Calculated properties

When Li2MgHf2N4 (space group R-3m) is calculated with HSE06, the calculated bandgap energy is 2.5 eV. We ran G0W0 with spin-orbit coupling on monoclinic BiAsO₃ (space group P2₁/c) and found that its calculated bandgap energy is 3.7 eV. When tetragonal NbZnAlGe (space group I4̄m2) is calculated with PBEsol, the calculated bandgap energy is 0.0 eV. When monoclinic BeAl₄B₂O₁₀ (space group P2₁/c) is calculated with HSE06, the calculated bandgap energy is 8.4 eV. When trigonal CsK₂Sb (space group P3̄m1) is calculated with HSE06+D3, the calculated bandgap energy is 1.1 eV. Experimentally, CsK2Sb (cubic, Fm-3m) has a band gap of 1.0 eV (p-type photocathode). When monoclinic Sc₃TiTa₄C₈ (space group C2/m) is calculated with r2SCAN, the calculated bandgap energy is 0.0 eV. We ran DD-r2SCANH on CaSiN2 (space group I-42d) and found that its calculated bandgap energy is 6.2 eV. Measurements on CaSiN2 (Pbca) find an optical gap of 4.5 eV (at an unstated temperature, by diffuse reflectance). When orthorhombic BaSrCa₅Bi₂SiO₆ (space group Amm2) is calculated with HSE06, the calculated bandgap energy is 1.4 eV. We ran GW (G₀W₀@r2SCAN) on beta-Ca₂SiO₄ and found that its calculated bandgap energy is 7.9 eV. We ran DD-r2SCANH with spin-orbit coupling on SrCu2ThS4 (space group P2/m) and found that its calculated bandgap energy is 3.1 eV. When tetragonal Ba₃Sr₉Bi₄I₄Br₈ (space group P4/mmm) is calculated with HSE06, the calculated bandgap energy is 1.5 eV. When tetragonal LiTlAgInS₄ (space group I4̄) is calculated with r2SCAN+rVV10, the calculated bandgap energy is 1.0 eV. When monoclinic Rb₃Ba₁₀Cu₂Nb₁₅O₅₀ (space group P2/m) is calculated with HSE06, the calculated bandgap energy is 1.6 eV. We ran HSE06 on SrCaAlTaO6 (space group R3) and found that its calculated bandgap energy is 5.6 eV. We ran HSE06 on orthorhombic Yb₃AsN (space group Pnma) and found that its calculated bandgap energy is 0.4 eV. When rhombohedral AcPaC₂ (space group R3̄m) is calculated with r2SCAN, the calculated bandgap energy is 0.0 eV. When GdW17S36 (space group P-6m2) is calculated with HSE06, the calculated bandgap energy is 0.0 eV. When cubic Ba₂GaNbO₆ (space group Fm3̄m) is calculated with r2SCAN, the calculated bandgap energy is 3.8 eV. When tetragonal GeIr₂O₆ (space group P4̄2₁m) is calculated with r2SCAN, the calculated bandgap energy is 0.0 eV. We ran PBEsol on orthorhombic CaIrSi (space group Pnma) and found that its calculated bandgap energy is 0.0 eV. When tetragonal BeAl₂C₂ (space group P4̄m2) is calculated with HSE06 with spin-orbit coupling, the calculated bandgap energy is 2.0 eV. We ran HSE06 on wurtzite MgTe and found that its calculated bandgap energy is 3.4 eV. In experiments on it, the band gap is 3.49 eV (β, wurtzite, direct). When monoclinic KBaSrYTi₄O₁₂ (space group P2/c) is calculated with HSE06, the calculated bandgap energy is 5.9 eV. When rhombohedral Hg₃ZnF₄ (space group R3̄) is calculated with HSE06, the calculated bandgap energy is 1.7 eV.